Calculated properties

TiBaN2 (P4/nmm) by LDA -> calculated E_gap 0.55 eV
Au2GeS3 (Cc) by GGA-PBEsol -> calculated E_gap 0.27 eV
ZnSiN2 (R3m), at 10 GPa by HSE06+D3(BJ) -> calculated E_gap 2.16 eV
Al2InP3 (I-4m2) by DD-r2SCANH -> calculated E_gap 2.41 eV
In2GaTe2Se (P-3m1), +3% biaxial strain in the (11-20) plane by GGA-PBEsol -> calculated E_gap 0.00 eV
Y2SSe2 (Immm), -3% equibiaxial strain in (100) by HSE06 -> calculated E_gap 1.92 eV
Sn2Ir2Mg (P-3m1), +1.5% equibiaxial strain in (11-20), other strain components zero by HISS+SOC -> calculated E_gap 0.00 eV
SrS2 (I4/mcm), at 4.5 GPa by GLLB-SC -> calculated E_gap 2.57 eV [experiment: SrS2 (C2/c): band gap 2.47 eV (nanostructure, diffuse reflectance)]
zinc-blende InP (F-43m) by r2SCAN0 -> calculated E_gap 2.27 eV [experiment: band gap 1.35 eV (sphalerite, at Γ)]
TiSc2SrO6 (P-3m1) by TASK -> calculated E_gap 2.41 eV
Pd2NiMg (P4/mmm) by GGA-PBEsol -> calculated E_gap 0.00 eV
Cu2ZnSnSe3Te (Cm), -1.2% biaxial strain in the (001) plane by HSE06 (remark: doubtful) -> calculated E_gap 0.60 eV
ordered Zr0.5Hf0.5V2 (F-43m), same cell size and shape as ZrV4W by GGA-PBEsol -> calculated E_gap 0.00 eV
ZnSr2O2Br2 (C2/m), same cell size and shape as Sr2ZnO2I2 by HSE06 -> calculated E_gap 4.70 eV
GeSi4C (Imm2) by vdW-DF3-opt1 -> calculated E_gap 0.00 eV
ZnRuCa (Imma) by HSE06 -> calculated E_gap 0.00 eV